According to GLLB-SC, luzonite Ga3AlAs4 (space group P-43m) has a calculated Eg^dir of 1.478 eV. In experiments on Ga0.75Al0.25As (alloy, F-43m), the band gap is 1.81 eV (film, 300 K, direct, reflectivity).

According to GW (G0W0@PBEsol), GaAs (-0.5% uniaxial deformation along [110]) has a calculated Eg^dir of 1.300 eV. In the lab, unstrained GaAs (F-43m) shows a band gap of 1.43 eV (bulk).

According to PBE0@PBE, AlBN2 (space group R3m) (+0.5% uniaxial deformation along [0001]) has a calculated Eg^dir of 6.003 eV.

At the GW (G0W0@PBE) level, BN (space group F-43m) (P = 4 GPa) shows a calculated Eg^dir of 11.12 eV. Experiment gives BN (hexagonal (layered), P63/mmc) a smallest direct gap of 6.42 eV (film, 300 K, photocurrent excitation spectroscopy).

At the PBE+D3(BJ) level, CsO3Cl (space group R3m) shows a calculated Eg^dir of 5.287 eV.

According to HSE06 hybrid DFT, KYTe2 (space group R-3m) has a calculated Eg^dir of 3.036 eV.

According to revPBE, SrGaGeH (space group P3m1) has a calculated Eg^dir of 0.637 eV.

At the HSE06@PBE level, zinc-blende CdSe ((001) plane strained biaxially by +2.4%) shows a calculated Eg^dir of 1.224 eV. When unstrained CdSe (sphalerite, F-43m) is measured, the band gap is 1.7 eV (300 K, direct).

At the DFT (PBEsol) level, sellaite (MgF2) shows a calculated Eg^dir of 6.879 eV. When it is measured, the band gap is 12.0 eV.

According to GW (G0W0@PBEsol), 2H-MoSSe (space group P63mc) has a calculated Eg^dir of 2.027 eV.

At the GW (G0W0@PBEsol) level, antifluorite Na2S ((001) plane strained biaxially by -1%) shows a calculated Eg^dir of 4.268 eV.

At the AM05 level, zinc-blende ZnSe (space group F-43m) shows a calculated Eg^dir of 1.391 eV. Measurements on it find a band gap of 2.71 eV (direct).

At the GW (G0W0@PBE) level, zinc-blende AlP (-1% uniaxial deformation along [111]) shows a calculated Eg^dir of 4.094 eV. Measurements on unstrained AlP (F-43m) find a smallest direct gap of 3.62 eV.

At the DFT (PBEsol) level, zinc-blende BP shows a calculated Eg^dir of 3.379 eV. As measured, BP (F-43m) has a smallest direct gap of 4.25 eV (film, photo- and electroreflectance).

According to r2SCAN meta-GGA, InAlO3 (space group R3m) (under biaxial strain of +2.4% in the (0001) plane, other dimensions fixed) has a calculated Eg^dir of 2.763 eV.

According to GW (G0W0@PBE), β-CsCl has a calculated Eg^dir of 7.692 eV. In experiments on CsCl (Pm-3m), the band gap is 8.3 eV.